BaIn2P [#129], wavelength: 633, thickness: 10 / r2SCAN / yellowness b*: 8 / chroma C*: 8 / share of sunlight that a flat surface absorbs: 52 % / transmittance of daylight through a film 10 nm thick: 41 % / width of the hyperbolic range of photon energy: 0.15 eV / contrast of the reflectance between polarisations at 633 nm: 1 points
SrCaCdSb2 [#36] / HSE06 / calculated band gap: 0.83 eV
Sb2PoTe2 [#166] / r2SCAN with spin-orbit coupling / inversion energy by r2SCAN (negative if inverted): -0.35 eV
GeNbS4 [#12] / r2SCAN / formation energy: -0.72 eV per atom
Ga2UO6 [P-31m] / r2SCAN / bulk modulus: 214 GPa
BaAu2S2 [#141] / r2SCAN / net magnetic moment: 0.00 μB per atom
SnSbTe [#164] / r2SCAN / density: 6.10 g/cm³ / cohesive energy: 2.85 eV/atom / states at Fermi level: 0.105 per eV per atom
BaGa2As2 [P21/c] / r2SCAN / volume: 26.0 Å³ per atom [measured: volume 25.62 Å³/atom (200 K, diffraction)]
Pd6AlSe2 [I4mm] / r2SCAN, for the best-conducting or the mean polarisation (remark: above a zero of ε1 at 0.72 eV that is too damped to count) / energy of the lowest plasmon for the best-conducting or the mean polarisation: 15.40 eV
MgSn2 [#141] / r2SCAN, for the best-conducting or the mean polarisation / energy of the lowest plasmon for the best-conducting or the mean polarisation: 14.06 eV
YZnSi [#187] / r2SCAN / volume: 19.6 Å³ per atom
Ca2ScNbO6 [R3] / r2SCAN / formation energy: -3.40 eV per atom
Hf4Zr4N [#156] / PBEsol / rise of pressure for each kelvin at fixed volume and 300 K by PBEsol: 2.22 MPa/K / absolute value of the change of pressure for each kelvin at fixed volume and 300 K by PBEsol: 2.22 MPa/K
CsAsF6 [#148], gap: HSE06, wavelength: 150, thickness: 500 / an independent-particle absorption spectrum (r2SCAN, shifted to HSE06's gap) / Abbe number: 101.4
BaZnSbP [#129] / r2SCAN+rVV10 / formation energy: -0.83 eV per atom
Ca3Pd3H2 [#123] / r2SCAN / volume: 16.8 Å³ per atom
zinc-blende BP [#216] / r2SCAN+rVV10 / density: 2.98 g/cm³ / energy above competing phases: -305 meV/atom / cohesive energy: 5.42 eV/atom [measured: density 2.97 g/cm³ (cubic), cohesive energy 5.2 eV per atom (zincblende)]
MgBe4S5 [#82] / r2SCAN, Reuss's bound at 300 K / Reuss bulk modulus at 300 K by r2SCAN: 84.5 GPa
K3NaF4 [#221] / r2SCAN / density: 2.56 g/cm³ / energy above competing phases: 58 meV/atom / cohesive energy: 3.77 eV/atom
Sn4As3 [#166] / isotropic Eliashberg theory in r2SCAN / superconducting temperature by isotropic Eliashberg theory: 0.9 K [measured: superconducting temperature 1.14 K (in a structure assigned to a non-centrosymmetric group, by heat capacity, on a single crystal)]
SrPdSb [P-6m2] / PBEsol / resistivity at 300 K: 22.4 μΩ cm
Cs2AsP2 [#69] / r2SCAN / formation energy: -0.59 eV per atom
tetragonal perovskite SrSnO3, window: 50 200 / r2SCAN / highest vibration at Γ, without the longitudinal shift: 772 cm⁻¹
CsNa2NbSe4 [I-42m] / r2SCAN+rVV10 / net magnetic moment: 0.00 μB per atom
Sm2O2S [#164], temperature: 300, carriers: holes, doping: 19 / strained cells' stresses (PBEsol) / longitudinal modulus, as AMSET was given it: 208 GPa
BaBe2Ge2 [#139] / the learned potential PET-MAD, at its own relaxed structure and not DFT's / volume in a learned potential, at its own relaxed structure: 18.74 Å³ per atom / formation energy in a learned potential, at its own relaxed structures: -0.262 eV per atom / energy above rivals in a learned potential, at its own relaxed structures: 107 meV per atom
Ta3Se2 [I4/mmm] / r2SCAN / spin polarisation of the current, negative for the minority spin: 0.0 % / lowest plasma frequency of any direction: 1.69 eV / highest plasma frequency of any direction: 5.12 eV / resistivity times mean free path: 18.2 10⁻¹⁶ Ω m² / resistivity times mean free path, along the best axis: 12.8 10⁻¹⁶ Ω m² / resistivity times mean free path, along the worst axis: 112.4 10⁻¹⁶ Ω m²
NaScI3 [P6322] / r2SCAN+rVV10 / volume: 34.8 Å³ per atom
post-perovskite Al2O3 / HSE06 / calculated band gap: 6.55 eV [measured: Al2O3 (phase not stated): band gap 9.0 eV (approximate)]
Tl3OCl [#194] / a calculation of effective masses (r2SCAN on HSE06's structure, without spin-orbit coupling) / hole mass in the lightest direction: 0.49 mₑ / hole mass in the heaviest direction: 1.16 mₑ / holes' distance to the next band at their edge: 0.35 eV / electrons' least distance to the next band, among the states near their edge: 0.33 eV / holes' least distance to the next band, among the states near their edge: 0.25 eV / mean mass of the heavier carrier in r2SCAN: 0.60 mₑ
TlAlTe2 [#140] / r2SCAN+rVV10 / net magnetic moment: 0.00 μB per atom
ThAg2P2 [#164] / DD-r2SCANH with spin-orbit coupling / excess of the least direct gap over the band gap by DD-r2SCANH: 0.36 eV